Relaxed structures from a DFT study of interstitial Si in MgAl2O4 (Fd-3m)

They can include metastable forms and reference structures, such as a clean host or a free molecule. Learned potentials proposed many of the starting structures, and made any amorphous part.

A periodic cell (Al24Mg12O48Si, net moment 2 μB), relaxed in HSE06:
85
Lattice="-8.0847 -4.0424 4.0424 -4.0424 4.0424 8.0847 -4.0424 8.0847 -4.0424" pbc="T T T"
Al -3.986 6.149 -2.168
O -5.915 6.211 -1.867
Mg -5.034 3.217 -0.916
O -10.092 3.939 -0.188
Al -2.058 2.048 -0.05
O -5.913 7.984 -0.094
Al -8.245 4.027 0.019
Al -6.301 6.056 0.039
O -3.968 1.937 0.139
O -8.134 5.976 0.102
O -6.431 4.079 0.167
Si -4.1 5.49 0.564
Mg -11.127 5.116 0.944
Mg -7.163 1.065 0.962
Mg -7.126 9.082 0.992
O -10.145 1.882 1.681
O -2.178 2.075 1.926
O -8.2 4.133 1.944
Al -2.021 0.046 2.036
O -3.929 0.144 1.957
Al -4.142 2.021 2.042
O -6.432 5.911 1.996
O -8.221 -0.108 2.073
Al -6.282 4.014 2.059
O -12.295 4.086 2.06
Al -8.25 6.055 2.057
O -8.292 7.999 2.09
O -6.054 2.112 2.154
O -4.277 3.876 2.201
O -10.111 6.237 2.158
Mg -5.065 7.013 2.872
Mg -5.153 -0.965 2.996
Mg -9.35 2.962 3.104
O -11.422 2.49 3.569
O -8.226 -1.897 3.871
O -9.983 -0.112 3.882
O -8.256 6.268 3.943
O -10.054 8.052 3.926
Al -8.128 0.022 3.977
Al -6.154 2.028 4.049
O -4.243 2.118 3.957
O -6.064 3.924 3.955
Al -4.158 4.052 4.049
Al -12.037 4.157 4.024
Al -8.107 8.127 3.98
O -6.21 8.17 4.009
Al -10.085 6.172 4.135
O -8.013 10.038 4.057
O -6.265 0.116 4.165
O -8.045 1.925 4.157
O -10.094 4.356 4.24
O -11.958 5.988 4.221
Mg -7.166 5.108 5.019
Mg -11.128 9.157 5.093
Mg -10.412 0.324 5.772
O -11.984 4.217 5.946
O -3.973 4.165 5.902
O -7.976 8.266 5.873
O -8.15 0.136 5.957
O -6.253 1.919 5.96
O -10.205 6.082 6.045
Al -6.084 8.105 5.966
Al -6.138 0.03 6.07
Al -8.111 2.096 6.08
Al -10.092 4.136 6.094
Al -12.107 6.117 6.084
O -14.065 6.207 6.069
O -6.001 6.19 6.132
O -12.308 8.023 6.135
O -9.962 2.201 6.214
O -8.186 3.989 6.221
Mg -5.122 3.085 7.037
Mg -9.007 -1.106 7.202
O -12.315 6.185 7.907
O -10.269 0.137 8.045
O -8.206 2.187 8.016
O -10.013 3.984 8.007
Al -14.177 6.033 7.952
Al -10.143 2.095 8.081
Al -8.108 4.087 8.105
O -12.069 1.922 8.168
O -6.198 4.205 8.222
O -10.264 1.916 9.948
Al -10.15 0.018 10.05
Al -12.18 2.043 10.055

A periodic cell (Al24Mg12O48Si, charge -1, net moment 1 μB), relaxed in HSE06 with forces of up to 0.17 eV/Å left:
85
Lattice="-8.0847 -4.0424 4.0424 -4.0424 4.0424 8.0847 -4.0424 8.0847 -4.0424" pbc="T T T"
Al -4.038 6.02 -2.015
Al -6.02 8.075 -2.005
O -5.901 6.187 -1.905
Al -2.073 1.915 -0.071
O -4.106 6.184 -0.095
O -5.896 7.994 -0.102
O -9.97 3.928 0.028
Al -7.989 4.072 -0.008
Al -5.993 6.078 0.007
O -3.902 1.821 0.116
O -6.073 4.195 0.071
O -7.893 6.014 0.07
Mg -11.195 5.141 0.948
Mg -7.014 9.062 1.07
Mg -7.122 1.109 1.227
O -7.832 4.285 1.784
O -10.295 1.859 1.881
O -2.063 1.865 1.91
O -6.081 6.014 1.891
O -3.872 0.103 1.974
Al -3.925 2.053 2.001
O -5.727 2.206 2.024
Al -5.9 4.087 1.993
Al -7.992 6.086 2.013
O -3.952 3.967 2.116
O -8.204 7.948 2.134
Al -10.116 8.02 2.066
O -8.255 -0.185 2.181
O -12.128 3.931 2.153
O -9.951 6.013 2.173
Mg -9.663 3.679 2.436
Mg -5.03 -0.997 3.052
Mg -4.995 7.028 3.113
Si -8.02 2.528 3.592
O -8.276 -1.961 3.912
O -10.166 -0.323 3.858
O -5.737 4.052 3.869
O -8.172 6.156 3.939
O -4.05 2.113 3.965
Al -3.937 4.07 4.037
O -9.982 7.916 3.963
Al -8.169 -0.12 4.11
Al -5.883 1.984 4.056
Al -12.121 4.046 4.129
Al -10.092 6.04 4.132
Al -8.076 8.045 4.06
O -7.989 9.951 4.134
O -6.201 0.015 4.219
O -6.173 8.157 4.155
O -10.299 4.188 4.261
O -12.027 5.965 4.25
O -8.865 1.483 4.621
Mg -10.878 1.094 5.001
Mg -7.142 4.838 4.968
Mg -11.066 9.054 5.111
O -8.009 8.154 5.934
O -6.212 1.832 6.021
O -3.904 4.106 6.011
O -12.041 4.174 6.049
O -10.2 5.951 6.036
O -7.916 -0.077 6.095
O -5.997 6.035 6.107
Al -12.108 6.055 6.143
Al -6.105 8.005 6.067
Al -14.144 8.074 6.142
Al -8.153 1.928 6.25
Al -10.131 4.032 6.195
O -14.028 6.18 6.243
O -12.228 7.978 6.231
O -8.233 3.861 6.3
O -10.128 2.187 6.449
Mg -5.066 2.984 7.077
Mg -9.022 7.032 7.132
Mg -9.131 -1.069 7.173
O -12.218 6.187 8.021
O -8.203 2.093 8.111
Al -14.141 6.017 8.119
Al -10.126 2.068 8.248
O -10.005 3.975 8.166
Al -8.108 4.012 8.178
O -6.156 4.083 8.229
O -10.17 0.11 8.295
O -11.98 1.911 8.3
O -10.229 1.88 10.122
Al -12.188 1.965 10.123

A periodic cell (Al24Mg12O48Si, charge -2), relaxed in HSE06 with forces of up to 0.15 eV/Å left:
85
Lattice="-8.0847 -4.0424 4.0424 -4.0424 4.0424 8.0847 -4.0424 8.0847 -4.0424" pbc="T T T"
Al -2.024 4.009 -2.001
Al -4.059 6.031 -1.908
Al -6.09 8.044 -1.937
O -5.97 6.151 -1.83
O -9.958 3.848 -0.164
Al -2.008 1.986 -0.039
Al -6.056 6.085 0.049
O -4.133 6.166 -0.007
O -5.973 7.97 -0.018
O -3.854 1.866 0.111
Al -8.054 4.054 0.07
O -6.097 4.225 0.097
O -7.902 5.953 0.127
Mg -11.666 4.41 0.567
Mg -7.103 9.088 1.066
Mg -6.984 0.964 1.258
O -8.331 -0.253 1.932
O -3.901 0.072 1.936
O -2.085 1.867 1.91
O -5.776 2.341 1.921
O -7.776 4.097 1.933
Si -10.366 5.805 1.936
O -10.227 1.908 1.963
Al -3.969 2.033 2.012
Al -5.92 4.119 1.975
O -6.13 5.999 1.98
O -3.995 3.973 2.137
Al -8.025 6.022 2.117
O -12.348 3.81 2.263
O -8.208 8.018 2.267
Al -10.149 8.159 2.261
Mg -9.174 3.229 2.953
Mg -5.158 -0.986 3.164
O -6.445 0.507 3.195
Mg -5.024 7.075 3.16
O -8.258 -2.01 3.794
O -9.93 -0.155 3.915
Al -6.141 2.117 3.861
O -4.141 2.101 3.904
O -5.857 3.966 3.912
Al -7.915 -0.161 4.021
Al -3.947 3.985 4.018
O -8.021 2.184 4.144
Al -12.134 4.054 4.144
O -8.176 6.229 4.086
O -9.962 8.138 4.118
Al -8.073 8.107 4.126
Al -10.134 6.152 4.218
O -6.221 8.215 4.182
O -7.971 10.115 4.224
O -10.242 4.187 4.275
O -12.105 5.926 4.391
O -6.164 -0.948 4.858
Mg -10.977 1.022 5.045
Mg -7.091 4.972 5.031
Mg -11.188 9.149 5.195
O -6.172 1.849 5.819
O -8.057 0.244 5.895
Al -8.124 2.074 5.975
O -3.908 4.07 5.972
O -7.967 8.212 6.027
O -11.997 4.12 6.085
O -10.206 5.961 6.077
O -6.021 6.095 6.142
Al -14.091 8.022 6.06
O -9.99 2.17 6.227
O -8.175 3.946 6.248
Al -10.11 4.052 6.163
Al -12.133 6.016 6.211
O -14.038 6.103 6.244
O -12.203 7.925 6.25
Mg -8.885 -1.131 7.015
Mg -5.125 2.912 6.979
Mg -9.06 7.06 7.164
O -8.147 2.119 7.972
Al -10.051 1.981 8.117
O -9.962 3.914 8.056
Al -8.064 4.007 8.133
Al -14.106 6.041 8.143
O -12.197 6.136 8.087
O -10.123 0.033 8.201
O -11.96 1.821 8.185
O -6.079 4.088 8.217
O -10.184 1.843 9.995
Al -12.162 1.962 10.034

A periodic cell (Al24Mg12O48Si, charge +4), relaxed in DD-RSH-CAM:
85
Lattice="-8.0847 -4.0424 4.0424 -4.0424 4.0424 8.0847 -4.0424 8.0847 -4.0424" pbc="T T T"
Al -4.064 6.052 -2.112
O -5.976 6.16 -1.993
O -9.978 3.94 -0.185
O -4.176 6.159 -0.204
O -5.968 7.955 -0.205
Al -8.096 4.039 -0.083
Al -6.048 6.086 -0.103
Al -2.082 2.01 -0.006
O -3.993 1.896 0.059
O -6.213 4.171 0.076
O -7.995 5.977 0.147
Mg -11.146 5.044 0.931
Mg -7.06 9.065 0.955
Mg -6.956 1.114 1.158
O -10.229 1.867 1.767
O -8.011 4.244 1.85
Al -2.046 -0.011 1.949
O -4.002 0.126 1.858
O -2.185 1.9 1.861
Al -6.066 4.053 1.94
Si -8.109 6.046 1.902
O -6.279 5.984 1.907
O -8.234 -0.115 1.997
Al -4.051 2.035 1.996
O -12.258 3.904 2.035
O -8.194 7.836 2.02
O -4.19 3.932 2.095
O -9.867 6.094 2.068
O -5.973 2.238 2.215
Mg -9.129 3.005 2.939
Mg -5.081 -1.049 2.96
Al -5.949 6.174 3.687
O -8.273 -1.919 3.841
O -10.038 -0.148 3.836
O -7.942 6.136 3.752
O -9.963 7.894 3.826
O -4.229 2.158 3.931
Al -12.158 4.023 3.948
O -5.981 4.283 3.859
Al -8.11 8.088 3.949
Al -8.137 -0.023 3.987
Al -6.086 1.906 4.039
Al -4.06 4.02 3.989
O -12.029 5.961 4.031
Al -10.189 6.028 3.96
O -6.126 7.991 4.014
O -7.947 9.938 4.013
O -6.219 0.057 4.092
O -7.983 1.9 4.102
O -10.206 4.157 4.059
Mg -11.164 1.009 4.998
Mg -11.11 9.062 4.961
Mg -7.287 4.895 5.202
O -11.998 4.21 5.814
O -10.187 5.959 5.821
O -7.981 8.176 5.821
O -7.983 0.069 5.89
O -6.205 1.885 5.896
Al -10.141 4.016 5.941
O -3.971 4.18 5.868
Al -12.133 6.1 5.912
O -6.006 6.175 5.917
Al -6.09 -0.03 5.989
Al -8.143 1.96 6.033
Al -6.111 8.083 6.02
O -10.036 2.102 6.129
O -14.036 6.193 6.101
O -12.239 7.969 6.127
O -8.324 3.842 6.227
Mg -9.16 -1.004 7.006
Mg -5.072 3.036 7.009
Mg -9.12 7.096 6.999
Mg -12.276 3.935 7.645
O -10.209 3.914 7.922
O -12.247 6.044 7.913
Al -10.097 2 8.014
O -8.247 2.119 7.95
Al -14.18 6.135 7.984
O -10.288 0.144 8.123
O -12.22 2 8.081
Al -8.125 4.023 8.079
O -6.228 4.163 8.122
O -10.286 1.911 9.897
Al -10.139 0.008 10.026
Al -12.16 2.004 10.073

A periodic cell (Al24Mg12O48Si, charge +3, net moment 1 μB), relaxed in DD-RSH-CAM with forces of up to 0.12 eV/Å left:
85
Lattice="-8.0847 -4.0424 4.0424 -4.0424 4.0424 8.0847 -4.0424 8.0847 -4.0424" pbc="T T T"
Al -2.026 4.044 -1.998
Al -3.978 6.083 -2.022
Al -5.966 8.131 -1.991
O -6.071 6.233 -1.881
O -9.969 3.922 -0.116
O -4.135 6.19 -0.141
O -5.871 8.017 -0.105
Al -2.051 2.029 0.032
Al -8.098 3.935 0.011
Al -5.974 6.118 0.011
O -8.118 6.273 0.008
O -6.249 4.252 0.082
O -3.994 1.868 0.186
Mg -7.052 0.973 1.049
Mg -11.068 5.084 0.99
Mg -6.978 9.21 1.063
O -8.007 4.234 1.845
O -10.191 1.911 1.911
O -6.228 6.008 1.857
O -2.209 1.896 1.951
Al -4.09 2.152 2.036
Al -6.097 4.105 2.007
Mg -4.4 -1.951 2.079
O -5.986 2.2 2.144
O -12.209 3.936 2.115
O -4.205 4.001 2.117
Al -8.094 6.093 2.106
O -9.967 6.192 2.143
Al -10.107 8.09 2.091
O -8.213 -0.118 2.174
O -4.11 0.031 2.196
O -8.179 7.996 2.151
Mg -9.07 3.044 3.021
Mg -5.073 7.096 3.023
Si -4.493 -0.216 3.803
O -4.207 2.217 3.934
O -6.002 3.998 3.916
O -8.168 6.176 3.948
O -9.908 7.915 3.901
O -8.23 -1.903 3.968
O -10.029 -0.117 3.964
Al -8.162 -0.018 4.046
Al -12.075 4.064 4.041
O -7.951 1.875 4.149
Al -6.111 2.159 4.059
Al -4.088 4.105 4.051
Al -10.073 6.037 4.051
Al -8.036 8.085 4.072
O -6.049 0.109 4.156
O -10.189 4.155 4.164
O -11.981 5.979 4.169
O -6.171 8.212 4.169
O -7.978 10.001 4.173
Mg -10.88 8.976 4.973
Mg -11.114 1.046 5.06
Mg -7.078 5.082 5.092
O -7.937 0.104 5.943
O -11.99 4.146 5.944
O -6.2 1.911 5.972
O -3.981 4.157 5.964
O -10.203 5.965 5.96
O -7.988 8.225 5.968
Al -8.088 2 6.051
Al -10.106 4.037 6.066
Al -12.09 6.032 6.06
O -9.957 2.114 6.204
O -8.186 3.892 6.18
O -13.963 6.229 6.197
O -5.981 6.184 6.231
O -12.224 8.153 6.195
Mg -9.105 -1.006 7.081
Mg -5.085 3.055 7.116
Mg -9.108 7.099 7.113
O -9.983 3.912 7.969
Al -8.118 4.06 7.996
O -12.2 6.164 7.954
Al -10.195 2.008 8.061
O -8.187 2.132 8.142
Al -14.135 6.063 8.104
O -10.267 0.104 8.188
O -12.061 1.928 8.199
O -6.266 4.149 8.283
O -10.286 1.873 9.966
Al -10.189 -0.013 10.104
Al -12.152 2.031 10.137

A periodic cell (Al24Mg12O48Si, charge +2), relaxed in DD-RSH-CAM with forces of up to 0.32 eV/Å left:
85
Lattice="-8.0847 -4.0424 4.0424 -4.0424 4.0424 8.0847 -4.0424 8.0847 -4.0424" pbc="T T T"
Al -6.012 8.044 -2.052
Al -4.025 6.037 -2.026
O -5.927 6.142 -1.919
O -5.919 7.947 -0.152
O -9.981 3.899 -0.122
O -4.138 6.154 -0.128
O -3.845 1.883 0.01
Al -1.943 2.001 -0.039
Al -8.07 4.005 -0.001
Al -6.04 6.051 -0.023
O -6.154 4.135 0.143
O -7.947 5.899 0.113
Mg -7.063 0.945 0.904
Mg -11.096 5.04 0.996
Mg -6.985 9.021 1.027
O -3.86 0.068 1.843
O -2.069 1.892 1.837
Al -3.881 2.018 1.845
O -10.218 1.883 1.892
O -7.929 4.112 1.937
O -6.181 6.002 1.868
Al -10.081 0.025 2.025
O -5.764 1.937 1.982
Al -6.061 4.158 2.021
Al -8.096 6.074 1.993
O -12.212 3.901 2.116
O -9.984 6.171 2.112
O -8.232 8.015 2.113
Al -10.106 8.06 2.095
O -8.158 -0.054 2.164
O -4.192 3.917 2.166
Mg -4.93 -1.165 2.925
Mg -9.165 3.02 3.003
Mg -5.05 7.073 3.026
Si -5.614 1.561 3.597
O -4.003 1.952 3.755
O -8.149 -1.904 3.909
O -9.996 -0.134 3.94
O -8.236 6.225 3.864
O -10.004 7.943 3.946
Al -8.144 -0.009 4.04
O -6.053 0.026 4.041
Al -12.117 4.02 4.026
Al -4.036 4.138 4.041
O -5.999 4.31 3.985
Al -10.116 6.053 4.03
Al -8.088 8.099 4.032
O -10.221 4.143 4.152
O -12.004 5.923 4.163
O -6.166 8.178 4.151
O -7.949 9.96 4.164
O -8.255 1.889 4.347
Al -6.825 2.935 4.809
Mg -11.123 1.001 5.043
Mg -7.145 5.439 5.132
Mg -11.096 9.064 5.059
O -7.957 -0.017 5.938
O -12.003 4.138 5.945
O -3.946 4.109 5.908
O -10.176 5.914 5.934
O -7.95 8.149 5.938
O -8.009 3.855 6.01
Al -10.126 4.02 6.025
Al -12.11 6.043 6.056
Al -14.14 8.041 6.053
Al -8.271 1.752 6.248
O -6.361 1.878 6.231
O -10.051 2.1 6.247
O -14.019 6.157 6.169
O -5.86 6.234 6.198
O -12.228 7.949 6.174
Mg -9.11 -1.093 7.104
Mg -5.002 2.996 7.129
Mg -9.106 7.075 7.075
O -9.893 3.944 7.888
O -8.262 2.088 8.03
O -12.222 6.157 7.956
Al -10.133 2.032 8.125
Al -8.007 4.002 8.054
Al -14.132 6.04 8.074
O -10.242 0.09 8.179
O -11.983 1.967 8.224
O -6.127 4.136 8.171
O -10.227 1.871 9.987
Al -12.093 2.036 10.12

A periodic cell (Al24Mg12O48Si, charge +1, net moment 1 μB), relaxed in DD-RSH-CAM with forces of up to 0.12 eV/Å left:
85
Lattice="-8.0847 -4.0424 4.0424 -4.0424 4.0424 8.0847 -4.0424 8.0847 -4.0424" pbc="T T T"
Al -4.089 5.948 -1.997
Al -6.02 8.041 -1.992
O -5.941 6.137 -1.852
O -4.16 6.138 -0.066
O -5.927 7.923 -0.068
Al -2.026 1.953 -0.047
O -3.856 1.838 0.136
O -9.993 3.875 0.095
Al -8.055 3.949 0.067
Al -6.047 6.017 0.056
O -6.156 4.108 0.209
O -7.976 5.844 0.234
Mg -11.261 5.157 0.887
Mg -7.017 1.049 1.133
Mg -7.013 9.056 1.085
O -10.305 1.829 1.9
O -2.013 1.839 1.922
O -3.845 0.076 1.978
Al -3.857 2.013 2.018
Al -5.707 4.06 2.027
O -6.18 5.886 1.962
O -8.232 -0.098 2.146
O -5.676 2.176 2.07
O -8.098 3.903 2.093
O -3.884 3.947 2.123
Al -8.087 6.058 2.09
O -8.255 7.928 2.117
O -12.116 3.88 2.169
O -10.017 6.001 2.16
Mg -10.053 3.678 2.35
Mg -5.004 -1.019 3.112
Mg -5.022 7.003 3.121
Si -7.9 2.954 3.583
O -8.245 -1.866 3.877
O -10.094 -0.262 3.881
O -5.64 4.064 3.888
O -8.224 6.161 3.944
O -10.045 7.921 3.909
Al -8.207 -0.005 4.026
Al -5.807 2.023 4.01
O -3.993 2.126 3.962
O -6.223 0.148 4.146
Al -3.856 4.078 4.072
Al -10.138 6.038 4.118
Al -8.126 8.041 4.059
Al -12.157 4.008 4.168
O -10.286 4.151 4.221
O -12.046 5.93 4.245
O -6.218 8.138 4.154
O -8.023 9.922 4.157
O -8.8 1.767 4.273
Mg -10.881 1.107 4.986
Mg -7.062 4.957 5.031
Mg -11.111 9.038 5.115
O -6.225 1.911 5.91
O -7.991 0.094 5.955
O -12.029 4.131 6.044
O -3.857 4.143 6.023
O -10.226 5.93 6.018
O -8.03 8.125 5.951
Al -6.112 0.013 6.058
Al -12.128 6.027 6.147
O -5.937 6.104 6.128
Al -6.101 8.012 6.06
Al -14.119 8.075 6.145
Al -8.156 2.002 6.186
Al -10.102 4.032 6.18
O -8.201 3.907 6.29
O -14.032 6.171 6.267
O -12.233 7.947 6.292
O -10.025 2.163 6.376
Mg -9.08 -1.026 7.13
Mg -5.053 2.993 7.058
Mg -9.06 7.004 7.153
O -12.232 6.131 8.04
O -8.158 2.109 8.06
O -9.947 3.951 8.106
Al -14.174 5.973 8.119
Al -10.058 2.058 8.217
Al -8.052 4.014 8.163
O -6.113 4.102 8.237
O -10.114 0.121 8.305
O -11.911 1.929 8.282
O -10.18 1.891 10.115
Al -12.123 2.019 10.11

A periodic cell (Al24Mg12O48Si, net moment 2 μB), relaxed in DD-RSH-CAM with forces of up to 0.13 eV/Å left:
85
Lattice="-8.0847 -4.0424 4.0424 -4.0424 4.0424 8.0847 -4.0424 8.0847 -4.0424" pbc="T T T"
Al -3.991 6.148 -2.174
O -5.922 6.214 -1.868
O -10.081 3.937 -0.184
O -5.922 7.983 -0.103
Al -2.053 2.049 -0.049
Al -8.241 4.023 0.021
Al -6.313 6.056 0.038
O -3.962 1.935 0.142
O -8.127 5.974 0.104
O -6.435 4.087 0.17
Si -4.091 5.508 0.543
Mg -11.13 5.118 0.943
Mg -7.158 1.062 0.965
Mg -7.128 9.09 0.998
O -10.157 1.879 1.687
O -2.177 2.077 1.922
O -8.188 4.137 1.941
Al -2.024 0.045 2.029
O -3.928 0.152 1.95
Al -4.138 2.025 2.045
O -6.436 5.911 1.989
O -8.224 -0.111 2.077
Al -6.275 4.017 2.059
O -12.306 4.089 2.052
Al -8.245 6.055 2.061
O -8.291 7.997 2.099
O -6.051 2.119 2.157
O -4.268 3.867 2.214
O -10.1 6.24 2.155
Mg -5.069 7.016 2.884
Mg -5.151 -0.965 2.998
Mg -9.352 2.965 3.104
O -11.452 2.507 3.555
O -8.222 -1.897 3.863
O -9.963 -0.125 3.888
O -8.263 6.265 3.943
O -10.049 8.041 3.922
Al -8.123 0.018 3.979
Al -6.156 2.03 4.048
O -4.249 2.118 3.957
O -6.059 3.921 3.951
Al -4.153 4.049 4.048
Al -12.045 4.17 4.017
Al -8.106 8.122 3.985
O -6.217 8.176 4.021
Al -10.088 6.165 4.13
O -8.01 10.034 4.064
O -6.268 0.12 4.168
O -8.042 1.92 4.162
O -10.112 4.354 4.239
O -11.965 5.99 4.217
Mg -7.162 5.106 5.023
Mg -11.132 9.15 5.085
Mg -10.411 0.33 5.768
O -11.986 4.219 5.935
O -3.967 4.167 5.897
O -7.972 8.269 5.873
O -8.147 0.138 5.956
O -6.256 1.914 5.958
O -10.218 6.072 6.034
Al -6.084 8.106 5.973
Al -6.13 0.029 6.07
Al -8.108 2.095 6.083
Al -10.097 4.129 6.089
Al -12.112 6.114 6.083
O -14.066 6.21 6.085
O -5.995 6.194 6.136
O -12.311 8.016 6.14
O -9.944 2.196 6.229
O -8.194 3.986 6.22
Mg -5.118 3.083 7.036
Mg -9.008 -1.1 7.199
Mg -9.086 7.245 7.164
O -12.317 6.184 7.905
O -10.266 0.139 8.05
O -8.203 2.197 8.017
O -10.011 3.98 8
Al -14.174 6.033 7.964
Al -10.137 2.093 8.083
Al -8.108 4.091 8.101
O -12.063 1.918 8.173
O -6.202 4.211 8.22
O -10.263 1.913 9.944
Al -10.149 0.018 10.059
Al -12.178 2.044 10.053

A periodic cell (Al24Mg12O48Si, charge -1, net moment 1 μB), relaxed in DD-RSH-CAM with forces of up to 0.18 eV/Å left:
85
Lattice="-8.0847 -4.0424 4.0424 -4.0424 4.0424 8.0847 -4.0424 8.0847 -4.0424" pbc="T T T"
Al -4.041 6.019 -2.018
Al -6.025 8.075 -2.007
O -5.897 6.189 -1.905
Al -2.073 1.92 -0.068
O -4.11 6.187 -0.1
O -5.894 7.992 -0.105
O -9.97 3.924 0.023
Al -7.99 4.076 -0.012
Al -5.994 6.079 0.004
O -3.896 1.824 0.115
O -6.076 4.199 0.073
O -7.89 6.014 0.071
Mg -11.194 5.134 0.955
Mg -7.021 9.062 1.069
Mg -7.117 1.11 1.219
O -7.836 4.295 1.773
O -10.311 1.864 1.867
O -2.075 1.862 1.913
O -6.084 6.01 1.884
O -3.871 0.107 1.965
Al -3.929 2.056 1.995
O -5.721 2.216 2.018
Al -5.899 4.091 1.99
Al -7.993 6.085 2.011
O -3.955 3.964 2.121
O -8.208 7.938 2.14
Al -10.118 8.02 2.067
O -8.253 -0.188 2.188
O -12.136 3.928 2.155
O -9.947 6.011 2.179
Mg -9.647 3.664 2.451
Mg -5.032 -0.995 3.055
Mg -5.001 7.03 3.109
Si -8.028 2.503 3.602
O -8.273 -1.964 3.915
O -10.152 -0.322 3.862
O -5.727 4.063 3.861
O -8.174 6.155 3.938
O -4.052 2.12 3.962
Al -3.938 4.079 4.034
O -9.979 7.906 3.962
Al -8.167 -0.138 4.118
Al -5.869 1.995 4.055
Al -12.125 4.046 4.13
Al -10.095 6.039 4.133
Al -8.079 8.038 4.063
O -7.994 9.942 4.133
O -6.206 0.024 4.224
O -6.178 8.158 4.164
O -10.312 4.199 4.256
O -12.031 5.962 4.259
O -8.83 1.458 4.644
Mg -10.874 1.093 5.003
Mg -7.131 4.848 4.971
Mg -11.071 9.053 5.108
O -8.001 8.153 5.933
O -6.217 1.826 6.021
O -3.901 4.116 6.009
O -12.038 4.175 6.05
O -10.206 5.944 6.034
O -7.908 -0.087 6.105
O -5.986 6.041 6.117
Al -12.112 6.053 6.144
Al -6.102 8.009 6.072
Al -14.146 8.077 6.138
Al -10.131 4.031 6.19
O -14.03 6.183 6.247
O -12.234 7.975 6.234
Al -8.152 1.928 6.262
O -8.235 3.859 6.302
O -10.121 2.191 6.447
Mg -5.067 2.983 7.077
Mg -9.028 7.033 7.128
Mg -9.129 -1.072 7.176
O -12.226 6.192 8.017
O -8.206 2.097 8.105
Al -14.148 6.016 8.116
Al -10.127 2.07 8.242
O -9.998 3.971 8.156
Al -8.108 4.017 8.174
O -6.159 4.092 8.23
O -10.179 0.112 8.296
O -11.974 1.916 8.301
O -10.229 1.881 10.112
Al -12.184 1.968 10.123

A periodic cell (Al24Mg12O48Si, charge -2), relaxed in DD-RSH-CAM with forces of up to 0.11 eV/Å left:
85
Lattice="-8.0847 -4.0424 4.0424 -4.0424 4.0424 8.0847 -4.0424 8.0847 -4.0424" pbc="T T T"
Al -2.019 4.013 -2.001
Al -4.057 6.031 -1.915
Al -6.092 8.042 -1.942
O -5.97 6.15 -1.831
O -9.962 3.836 -0.178
Al -2.012 1.986 -0.038
Al -6.057 6.077 0.039
O -4.136 6.167 -0.018
O -5.971 7.96 -0.027
O -3.854 1.867 0.117
Al -8.053 4.047 0.059
O -6.091 4.221 0.097
O -7.898 5.939 0.122
Mg -11.641 4.429 0.587
Mg -7.099 9.085 1.062
Mg -6.986 0.958 1.267
O -8.335 -0.259 1.937
O -3.898 0.08 1.933
O -2.091 1.866 1.909
O -5.776 2.336 1.936
O -7.776 4.093 1.918
Si -10.345 5.826 1.933
O -10.226 1.91 1.956
Al -3.972 2.034 2.014
Al -5.927 4.107 1.969
O -6.128 5.985 1.97
O -4.005 3.969 2.14
Al -8.002 6.013 2.112
O -12.357 3.802 2.254
O -8.201 8.017 2.274
Al -10.131 8.175 2.264
Mg -9.164 3.223 2.963
Mg -5.168 -0.984 3.168
O -6.463 0.512 3.215
Mg -5.027 7.073 3.151
O -8.263 -2.011 3.792
O -9.926 -0.156 3.914
Al -6.144 2.122 3.863
O -4.142 2.109 3.9
O -5.858 3.962 3.906
Al -7.912 -0.18 4.033
Al -3.956 3.991 4.017
Al -12.139 4.049 4.139
O -8.168 6.228 4.086
O -9.953 8.133 4.109
Al -8.065 8.098 4.126
O -8.005 2.217 4.165
Al -10.13 6.143 4.229
O -6.219 8.217 4.186
O -7.964 10.107 4.227
O -10.252 4.187 4.275
O -12.107 5.917 4.389
O -6.154 -0.93 4.871
Mg -10.986 1.02 5.048
Mg -7.089 4.971 5.042
Mg -11.181 9.143 5.187
O -6.166 1.851 5.834
O -8.048 0.25 5.892
Al -8.126 2.076 5.98
O -3.909 4.079 5.964
O -7.958 8.217 6.021
O -11.995 4.12 6.08
O -10.211 5.955 6.073
Al -14.096 8.025 6.06
O -9.987 2.171 6.229
Al -10.116 4.047 6.163
Al -12.14 6.015 6.201
O -14.035 6.105 6.239
O -6.019 6.098 6.152
O -12.211 7.924 6.244
O -8.185 3.943 6.257
Mg -8.894 -1.125 7.02
Mg -5.114 2.922 6.988
Mg -9.056 7.059 7.153
O -8.159 2.124 7.979
Al -10.057 1.985 8.12
O -9.964 3.911 8.055
Al -8.07 4.009 8.135
Al -14.108 6.038 8.137
O -12.205 6.139 8.07
O -10.137 0.045 8.21
O -11.965 1.822 8.19
O -6.09 4.095 8.219
O -10.195 1.845 9.993
Al -12.167 1.965 10.034
